Task: estimate the r2SCAN+rVV10 result for Zr2AuZn in #25.
Answer: near-Fermi-level density of states (DOS, window half-width ≈ 0.2 eV) 0.915 states/eV per atom and average Fermi velocity 2.889 10⁵ m/s

Q: What does PET-OMat-S (machine-learned potential) give for defect chalcopyrite MnGa2Se4 (-3.6% biaxial strain in (001), no Poisson relaxation)?
A: The min. optical phonon freq. at Γ (imag. as negative) is 68.04 cm^-1.

Task: estimate the HSE result for DyAg3Ga2 in #191 (lattice parameters set to DyCu3Ga2 values) (remark: doubtful).
Answer: near-Fermi-level density of states (DOS, window half-width ≈ 0.2 eV) 0.865 states/eV per atom and near-EF spin polarization -66.34 %

Task: estimate the vdW-DF3-opt2 result for LaMo2Si2C in #123.
Answer: heat of formation -0.52 eV per atom

Q: What does r2SCAN+D3(BJ) give for Sc2SSe2 in #12?
A: The computed minimum direct band gap is 1.736 eV.

Q: What does HISS+SOC give for KMg4Sb3 in #123 (at 2 gigapascals)?
A: The computed VBM–CBM gap is 1.14 eV.

Q: What does GGA-PBEsol give for rock salt ScS?
A: The compression modulus is 111 GPa.

Task: estimate the r²SCAN result for RhPt3 in #47.
Answer: calculated density 19.17 g/cm³, average nearest-neighbor distance 2.734 Å, a 2.764 Å, b-axis lattice constant 3.898 Å, c-axis length 5.533 Å and shortest distance between rhodium and a neighbouring atom 2.747 Å

Task: estimate the r2SCAN+SOC result for ScHfCu4 in #123.
Answer: near-Fermi-level density of states (DOS, window half-width ≈ 0.2 eV) 0.382 states/eV per atom

Task: estimate the GGA-PBEsol result for InGa4PAs4 in R3m (-0.75% biaxial strain in the (0001) plane) (remark: without LO-TO splitting).
Answer: highest optical phonon frequency at Γ 355 cm^-1

Q: What does SOGGA give for LaAu4In in #216?
A: The Voigt–Reuss–Hill shear modulus is 28.93 GPa, the modulus of elasticity (Hill average) is 80.52 GPa, the C11 is 143.1 GPa, the C12 is 114.5 GPa, the C44 is 46.29 GPa and the ν (Hill average) is 0.392.

Task: estimate the HISS result for Lu2S3 in #70.
Answer: computed VBM–CBM gap 2.91 eV
Experiment gives Lu2S3 (R-3c) a band gap of 3.44 eV (295 K, optical absorption edge).

Q: What does GGA-PBEsol give for W4NiGaC2 in #187?
A: The compression modulus is 251 GPa.

Q: What does GGA-PBEsol give for KLaTe2 in #166?
A: The C44 is 17.38 GPa, the ν (Hill average) is 0.259, the polycrystalline longitudinal sound velocity is 3.149 km/s, the polycrystalline transverse sound velocity is 1.796 km/s and the Debye characteristic temperature from elastic data is 177.3 K.

Q: What does HSE give for Fe3Al in Fm-3m (+1% biaxial strain in the (001) plane)?
A: The volume per atom is 12.5 Å³ per atom.

Q: What does MS1 give for GaAl3N2Sb2 in #156 (remark: doubtful: it relaxed to a cell whose proportions differ from the given one's by over 8%)?
A: The near-Fermi-level density of states (DOS, window half-width ≈ 0.2 eV) is 0.323 states/eV per atom.

Task: estimate the r²SCAN result for Cs2SrCdCl6 in #225 ((110)-plane biaxial strain: -0.8%) (remark: without LO-TO splitting).
Answer: highest optical phonon frequency at Γ 287 cm^-1

Task: estimate the WC result for FeRh2In in #166 (remark: not the ground state).
Answer: near-Fermi-level density of states (DOS, window half-width ≈ 0.4 eV) 0.908 states/eV per atom and maximum local spin moment 3.288 μB

Task: estimate the r2SCAN+D3(BJ) result for W3MoS2Se6 in #156.
Answer: computed VBM–CBM gap 0.62 eV

Q: What does GGA-PBEsol give for Mg2PbS3 in #164?
A: The compression modulus is 71 GPa.

Q: What does GGA-PBEsol give for ZrPdSn in #216?
A: The volume per atom is 20.9 Å³ per atom.
In the lab, it shows a volume of 21.05 Å³/atom (diffraction).

Task: estimate the MACE-MPA-0 (machine-learned potential) result for Sc3HfZn4 in #123.
Answer: C44 70.51 GPa, ν (Hill average) 0.244, polycrystalline longitudinal sound velocity 4.435 km/s, polycrystalline transverse sound velocity 2.582 km/s and Debye characteristic temperature from elastic data 323.1 K

Task: estimate the HISS result for VPdNi2Ge2 in #99 (at 5 gigapascals).
Answer: near-Fermi-level density of states (DOS, window half-width ≈ 0.2 eV) 0.407 states/eV per atom

Task: estimate the GGA-PBEsol result for Sr2AgMg in #123.
Answer: volume per atom 31.6 Å³ per atom

Q: What does GGA-PBEsol give for Cu4Zn3Al in #139?
A: The heat of formation is -0.14 eV per atom.

Task: estimate the rVV10 result for ScGa3Se2Te4 in #160.
Answer: near-Fermi-level density of states (DOS, window half-width ≈ 0.2 eV) 0.516 states/eV per atom

Task: estimate the HSE result for Cu2Al in #63.
Answer: computed VBM–CBM gap 0.00 eV

Q: What does HSE give for NbPdGe in #194?
A: The near-Fermi-level density of states (DOS, window half-width ≈ 0.2 eV) is 0.331 states/eV per atom, the Voigt–Reuss–Hill shear modulus is 66.02 GPa, the modulus of elasticity (Hill average) is 177.9 GPa, the C11 is 308.0 GPa, the C12 is 178.5 GPa and the C13 is 126.6 GPa.

Task: estimate the DFT-LDA result for GeS2 in #33.
Answer: volume per atom 21.8 Å³ per atom
Experimentally, GeS2 (I-42d) has a volume of 22.88 Å³/atom (diffraction).

Task: estimate the WC result for TiFeCoSi in F-43m (+1.5% biaxial strain in the (001) plane).
Answer: near-Fermi-level density of states (DOS, window half-width ≈ 0.2 eV) 0.489 states/eV per atom, average Fermi velocity 2.179 10⁵ m/s, near-EF spin polarization 96.11 % and maximum local spin moment 0.594 μB

Task: estimate the HSE result for KO2Cl in #15 (remark: doubtful).
Answer: directionally averaged hole effective mass (harmonic mean) 4.419 m0

Q: What does HSE12s give for SrPdNi4 in P-6m2 (remark: doubtful: the run may have ended in a false, metastable or unconverged electronic or spin state)?
A: The volume per atom is 17.4 Å³ per atom.